DFT results

Calculations on Bi₃Np (Pm3̄m) with DFT-r2SCAN yield a mean atomic volume of 30.1 Å^3/atom.
Calculations on Y3NiGe2 (Pnma) with r²SCAN+rVV10 yield a mean atomic volume of 22.1 Å^3/atom.
Calculations on BaCrO₆Re (P312) with DFT-r2SCAN yield a mean atomic volume of 14.6 Å^3/atom.
Calculations on Sr3ZnON2 (P4/mmm) with DFT-r2SCAN yield a mean atomic volume of 18.4 Å^3/atom.
With rev-vdW-DF2, we obtain for C₂F₄ (P2₁/c) a mean atomic volume of 12.9 Å^3/atom.
Calculations on Hg₂Mg₃Na (Pmma) with DFT-r2SCAN yield a mean atomic volume of 21.7 Å^3/atom.
With DFT-r2SCAN, we obtain for Ag₅Ba₂LaS₆ (C2/m) a mean atomic volume of 24.0 Å^3/atom. As measured, it has a volume of 23.47 Å³/atom (diffraction).
Calculations on C15b CaMgNi₄ with DFT-r2SCAN yield a mean atomic volume of 14.0 Å^3/atom.
Calculations on SeSn₃Te₂ (P3̄m1) with DFT-r2SCAN yield a mean atomic volume of 30.5 Å^3/atom.
With r²SCAN+rVV10, we obtain for GaSY₂ (Cmcm) a mean atomic volume of 22.3 Å^3/atom.
Calculations on CaMn6SiO12 (I41/acd) with r²SCAN+U yield a mean atomic volume of 10.7 Å^3/atom. Experimentally, it has a volume of 10.52 Å³/atom (diffraction).
With DFT-r2SCAN, we obtain for IrNaO₆Sr₃ (R3̄c) a mean atomic volume of 14.0 Å^3/atom. Experimentally, it has a volume of 14.08 Å³/atom (diffraction).
Calculations on AlFe₂Ho (P6₃/mmc) with DFT-r2SCAN yield a mean atomic volume of 16.2 Å^3/atom.
With DFT-r2SCAN, we obtain for NiO₄Te (P2/c) a mean atomic volume of 10.8 Å^3/atom.
With DFT-r2SCAN, we obtain for CGaMn₃ (Pm3̄m) a mean atomic volume of 12.6 Å^3/atom. Measurements on it find a volume of 11.83 Å³/atom (diffraction).
With DFT-HSE06, we obtain for MgO₆Ta₂ (Pbcn) a mean atomic volume of 11.4 Å^3/atom. When MgO6Ta2 (P42/mnm) is measured, the volume is 11.38 Å³/atom (diffraction).
With HSE06+D3, we obtain for Bi₂SeTe₂ (R3̄m) a mean atomic volume of 30.5 Å^3/atom.
Calculations on RbTe₄Y₃ (P6₃/mmc) with DFT-PBEsol yield a mean atomic volume of 31.7 Å^3/atom.
With DFT-r2SCAN, we obtain for Ga₃La₂Zn₅ (Ibam) a mean atomic volume of 19.4 Å^3/atom.
Calculations on Ba2PtIn3 (Cm) with DFT-PBEsol yield a mean atomic volume of 28.8 Å^3/atom.
With rev-vdW-DF2, we obtain for SSb₂ (P3̄m1) a mean atomic volume of 27.3 Å^3/atom.
Calculations on willemite (O₄SiZn₂) with DFT-r2SCAN yield a mean atomic volume of 12.4 Å^3/atom. In the lab, O4SiZn2 (R-3) shows a volume of 12.42 Å³/atom (diffraction).
With r²SCAN+rVV10, we obtain for Se₂Te (P3̄m1) a mean atomic volume of 27.4 Å^3/atom.
Calculations on Mg₂O₃Zn (Immm) with DFT-r2SCAN yield a mean atomic volume of 9.4 Å^3/atom.